GaAgO2 [P3m1] was studied in MACE-MPA-0 (machine-learned potential), where its atomic volume equals 14 Å³/atom. When GaAgO2 (Pna21) is measured, the volume is 13.59 Å³/atom (293 K, diffraction).